According to r2SCAN+rVV10, potassium bismuth chloride (KBi2Cl7) (P1) has a magnetic moment of 0.00 μB per atom.

According to r2SCAN+U, cadmium iron indium oxide (CdFeIn4O8) (F-43m) has a density of 6.66 g/cm³ and an energy above competing phases of 27 meV/atom.

According to HSEsol, Li5Te2Br (R3m) has a formation energy of -1.26 eV per atom.

At the r²SCAN level, V2TiB2C (Cmmm) shows a formation energy of -0.90 eV per atom.

At the HSE level, Ba2BO3Br (P-3m1) shows a calculated least direct gap of 4.89 eV.

According to vdW-DF3-opt2, actinium oxybromide (AcOBr) (P4/nmm) has a magnetic moment of 0.00 μB per atom.

At the r²SCAN level, EuPaO4 (I41/amd) shows a volume of 13.2 Å³ per atom.

At the r2SCANh level, TaNbO2N2 (Pc) shows a calculated band gap of 2.85 eV.

According to r²SCAN, magnesium silver antimonide (MgAgSb) (P4/mmm) has a formation energy of -0.20 eV per atom.

At the GGA-PBE level, strontium ruthenium oxide (SrRu2O6) (P-31m) shows a largest atomic moment of 1.08 μB, a magnetisation of 0.00 T and a lead of parallel spins over the best other order of -91 meV per magnetic atom. When it is measured, the ordered moment is 1.425 μB (for Ru, 7.5 K, neutron powder diffraction).

At the GGA-PBE level, the Li-Hf-Ir-Al compound Li2HfIr4Al (I4_1/amd) shows a magnetic moment of 0.00 μB per atom.

According to r2SCAN+rVV10, Cr2CuSe3Cl (R-3m) has a formation energy of -0.80 eV per atom.

At the r²SCAN level, manganese copper phosphide (MnCuP) (Pnma) shows a largest atomic moment of 3.81 μB, a magnetisation of 0.00 T, a size of the spin polarisation at Fermi level of 0.0 % and a lead of parallel spins over the best other order of -310 meV per magnetic atom.

According to G0W0 with the Wannier-Mott model (from r2SCAN), lithium zinc aluminum sulfide (LiZn2AlS4) (I-4) (remark: with the Wannier-Mott model standing in for that equation) has a calculated optical gap by G0W0 and the Bethe-Salpeter equation of 4.60 eV.

According to GGA-PBE, scandium nickel arsenide (ScNiAs) (P-62m) has a formation energy of -0.99 eV per atom.

At the r²SCAN level, scandium nickel arsenide (Sc2NiAs) (Pnma) shows a calculated band gap of 0.00 eV.